Calculated properties

Crystal & Symmetry & System & Functional & Calculated direct gap E$_g$,dir [eV] & lab value \\
\hline
BaTlSb & P63mc & (10-10) surface, 16.7 Å film & hybrid DFT (HSE06) & 0.852 & - \\
TlHgCl$_3$ & Pnma, #62 & (010) face, slab thickness = 4.3 Å & hybrid DFT (HSE06) & 4.269 & bulk TlHgCl3 (Pnma): band gap 2.74 eV (single crystal, 292 K, optical absorption edge) \\
SnGe$_2$ & C2/m, #12 & (100) face, hydrogen-terminated film, 9.0 Å thick & hybrid DFT (HSE06) & 1.523 & - \\
HgZn$_2$SSe$_2$ & I-4m2, #119 & (100) face, slab thickness = 6.0 Å & N12-SX & 2.061 & - \\
In4NP3 & - & (11-20) film, about 10 Å thick & DFT (r2SCAN) & 0.910 & - \\
LiCN & Pnma, #62 & - & hybrid DFT (HSE06) & 7.483 & - \\
CsScS$_2$ & R3m, #160 & (11-20) face, slab thickness = 9.6 Å & MGGAC & 2.453 & - \\
CsLaTe$_2$ & R3m, #160 & (11-20) face, slab thickness = 4.7 Å & HISS & 3.270 & - \\
La5PAs4 & Immm & (010) surface, 12.2 Å film & HISS & 0.295 & - \\
CaAg$_2$GeF$_8$ & Cmmm, #65 & (010) face, slab thickness = 11.4 Å & hybrid DFT (HSE06) & 3.968 & - \\
ScSe$_2$ & C2/m, #12 & (001) face, slab thickness = 10.4 Å & HISS & 2.436 & - \\
GaB$_2$P$_3$ & Imm2, #44 & (100) face, slab thickness = 6.7 Å & HISS & 1.767 & - \\
CdGaNO & Pca21 & (010) surface, 13.8 Å film & hybrid DFT (HSE06) & 1.818 & - \\
LiNbWO6 & P-421m & - & DFT (PBEsol) & 2.498 & - \\
HPN$_2$ & P2$_1$2$_1$2$_1$, #19 & - & hybrid DFT (HSE06) & 6.309 & - \\
GaSF & Pnnm, #58 & sheet, number of layers: 2 & DFT-LDA & 3.505 & - \\